Task: estimate the HSE06 result for antifluorite Mg2Ge [Fm-3m].
Answer: calculated largest eigenvalue gap in the neighborhood of the Fermi level 0.543 eV and calculated energy of the lowest unoccupied state relative to the highest occupied state 0.543 eV
Measurements on it find a band gap of 0.57 eV (optical indirect gap).

Task: estimate the PBEsol0 result for a P dopant on an O site (P_O) in ferroelectric LiTaO3 [R3c] (substituted fraction x = 1/24).
Answer: calculated largest eigenvalue gap in the neighborhood of the Fermi level 2.468 eV, calculated energy of the lowest unoccupied state relative to the highest occupied state 2.468 eV, total magnetization of the cell 1 μ_B and largest local spin magnetic moment μ_spin 0.419 μ_B
As measured, undoped LiTaO3 (R3c) has a band gap of 4.7 eV.